Within r2SCAN, orthorhombic LaInO3 (Pnma) (+1.2% biaxial strain in the (001) plane) is found to have a lattice constant a of 6.029 Å, a lattice constant b of 8.357 Å, a lattice constant c of 5.667 Å, a density of 7.019 g/cm³, a mean distance to the nearest neighbour of 2.215 Å and a shortest distance from La to its first shell of neighbours of 2.374 Å. Measurements on LaInO3 (Pnma) find a = 5.938, b = 8.214, c = 5.723 Å (295 K, X-ray diffraction, on the paper's own axes).